r²SCAN gives L12 FePt3 (remark: not the ground state) a DOS near EF (about ±0.2 eV) of 0.732 states/eV per atom, a spin polarization near the Fermi level of -21.52 % and a maximum site-projected spin moment of 3.486 μB. Measurements on FePt3 (Pm-3m) find an ordered moment of 3.3 μB (for Fe). LDA gives trigonal ordered MoSe1.5Te0.5 (P3m1, trigonal) ((0001) biaxial strain, ε = -3%) a strain energy Es of 26.71 meV per atom and a half-trace of the in-plane stress tensor (compression negative) of -7.150 GPa. SevenNet-0 (machine-learned potential) predicts that RhPt (P-6m2) (at 8 GPa) has a volume per atom of 14.5 A^3/atom. LDA gives orthorhombic lead tantalum niobium oxide PbTaNb2O6 (Amm2, orthorhombic) a density of 8.953 g cm⁻³, a mean nearest-neighbour distance of 2.051 Å, an a-axis lattice constant of 2.846 Å, a unit-cell parameter b of 11.93 Å, a c-axis lattice parameter of 7.319 Å and a mean bond length between the Pb site and its 12 nearest neighbours of 2.831 Å. SevenNet-0 (machine-learned potential) predicts that orthorhombic ordered Ta0.5Nb0.5C (Imma, orthorhombic) has a G_VRH of 133.3 GPa, a VRH Young's modulus of 349.2 GPa, a Γ-point frequency of the computational cell's topmost phonon branch of 662.2 1/cm, a relative energy vs. R-3m ordering of -0.270 meV per atom, a Poisson's ratio from the Hill-averaged bulk and shear moduli of 0.310 and a longitudinal sound speed in the polycrystalline material of 6.660 km/s. GGA-PBEsol predicts that trigonal hafnium zirconium nitride HfZr2N3 (P-3m1, trigonal) ((0001) biaxial strain, ε∥ = -3%, ε⊥ = 0) has a calculated energy band gap of 0.00 eV. GFN1-xTB (tight binding) gives Ga3AlAs4 (P-4m2) a θD from elastic constants of 270.5 K. GGA-PBE gives WSb (P63/mmc) (remark: doubtful) a DOS near EF (about ±0.2 eV) of 0.520 states/eV per atom and a Fermi-surface average of vF of 3.538 10⁵ m/s. GGA-PBEsol gives AlGa2P3 (I-4m2) a harmonic mean of the directional hole effective masses of 0.252 mₑ. RPBE predicts that hexagonal strontium manganite (SrMnO3) (P63/mmc, hexagonal) (FM state) has a net magnetic moment μ of 0.60 Bohr magnetons per atom. GGA-PBEsol gives AlYO3 (P3m1) (at 4 GPa) an a-axis lattice constant of 3.308 Å, a c-axis lattice parameter of 5.970 Å, a density of 4.811 g cm⁻³, a mean nearest-neighbour distance of 1.969 Å, a shortest Y–X distance (X in the first shell) of 2.178 Å and a first-shell Y bond distance (max.) of 2.249 Å. Experiment gives AlYO3 (perovskite, Pnma) at ambient pressure a density of 5.35 g/cm³ (from unit-cell volume). GGA-PBE predicts that WN (P63mc) (-2.4% biaxial strain in the (0001) plane) (remark: without LO-TO splitting) has an ω_max(Γ) of 728 1/cm. GGA-PBEsol predicts that wurtzite gallium nitride (P63mc, hexagonal) (uniaxial strain ε = -2% along [0001]) has a volume per atom of 11.2 A^3/atom. Measurements on unstrained GaN (P63mc) find a volume of 11.52 Å³/atom (diffraction). GGA-PBE predicts that orthorhombic copper selenate (CuSeO4) (Cmcm, orthorhombic) has a volume per atom of 12.7 A^3/atom. GGA-PBE gives tetragonal HfO8SiTiZr (I-4m2, tetragonal) ((110) biaxial strain, ε = -1%) a (110) out-of-plane strain of 1.178 %. GGA-PBEsol gives orthorhombic ordered Cu3Al0.5Ga0.5 (Pmm2, orthorhombic) a volume per atom of 12.0 A^3/atom. HSE06 predicts that monoclinic AlBGa2N4 (Cm, monoclinic) (under 1.5 GPa) has a calculated energy band gap of 3.08 eV. PBE+D3(BJ) gives Sc2TeSe (P3m1) (-0.75% uniaxial strain along [1-100]) a calculated energy band gap of 0.00 eV. GGA-PBE predicts that monoclinic CSZr (C2/m, monoclinic) ((001) biaxial strain, ε = -2%) has a DOS near EF (about ±0.2 eV) of 0.300 states/eV per atom, a strain energy Es of 7.896 meV per atom and a half-trace of the in-plane stress tensor (compression negative) of -3.886 GPa. GGA-PBEsol predicts that rhombohedral ordered In0.5Ga0.5P0.5Sb0.5 (R3m, rhombohedral) has a density of 5.208 g cm⁻³, a mean nearest-neighbour distance of 2.476 Å, an a-axis lattice constant of 4.238 Å, a c-axis lattice parameter of 20.74 Å and a mean bond length between the P site and its 4 nearest neighbours of 2.523 Å. SCAN predicts that orthorhombic lanthanum aluminum lutetium oxide LaAlLu2O6 (Amm2, orthorhombic) has a calculated energy band gap of 4.01 eV. GGA-PBE gives orthorhombic intermetallic NbW2Mo2 (Fmmm, orthorhombic) ((100) biaxial strain, ε = +1%) a DOS near EF (about ±0.2 eV) of 0.495 states/eV per atom. GGA-PBEsol predicts that trigonal intermetallic Ti2MoCu3 (P3m1, trigonal) (under 15 GPa) has a calculated energy band gap of 0.00 eV. PET-OMAD-S+D3(BJ) (machine-learned potential) predicts that rhombohedral antimony telluride (Sb2Te3) (R-3m, rhombohedral) (under 8 GPa) (remark: without LO-TO splitting) has an ω_max(Γ) of 190 1/cm. Experiment gives Sb2Te3 (rhombohedral, R-3m) at ambient pressure a highest zone-centre phonon of 165 cm⁻¹ (Raman spectroscopy). SevenNet-0 (machine-learned potential) gives a sheet of MnFeTe2 (+2% uniaxial strain in its plane, at right angles to a shortest lattice vector) a strain energy Es of 1.725 meV per atom and a uniaxial membrane stress (negative in compression) of 0.773 N/m. GW (G0W0 from PBE) gives cubic zirconia (Fm-3m, cubic) (under 3 GPa) a calculated direct gap Eg,dir of 5.142 eV. When ZrO2 (monoclinic, P21/c) at ambient pressure is measured, the smallest direct gap is 5.3 eV (electron energy loss spectroscopy). GGA-PBE predicts that monoclinic tin tungsten oxide SnWO5 (Pm, monoclinic) (under 12 GPa) has a calculated energy band gap of 0.31 eV. B3LYP predicts that BaF2 (Fm-3m) (on the lattice of SrF2) has a calculated energy band gap of 9.77 eV. Experiment gives unstrained BaF2 (cubic fluorite, Fm-3m) a band gap of 11.0 eV. HSE06 predicts that wurtzite AlN (P63mc) (-2.4% biaxial strain in the (0001) plane, other dimensions held) has a calculated direct gap Eg,dir of 6.358 eV. As measured, unstrained AlN (wurtzite, P63mc) has a band gap of 6.2 eV (300 K, direct). GGA-PBEsol gives CoAg (P-6m2) a frequency of the lowest Γ-point optical mode (negative values denote imaginary frequencies) of 99.48 1/cm. GGA-PBEsol predicts that NiPt (R-3m) (+2.4% uniaxial strain along [0001], other dimensions held) has a mean nearest-neighbour distance of 2.642 Å, a shortest Ni–X distance (X in the first shell) of 2.642 Å and a first-shell Ni bond distance (max.) of 2.679 Å. GGA-PBEsol gives tetragonal ordered Ba0.5Sr0.5TiO3 (P4/mmm, tetragonal) (ordered P4/mmm structure with 33% unlike-atom pairs) an a-axis lattice constant of 3.931 Å, a c-axis lattice parameter of 7.856 Å, a density of 5.701 g cm⁻³ and a mean nearest-neighbour distance of 2.116 Å.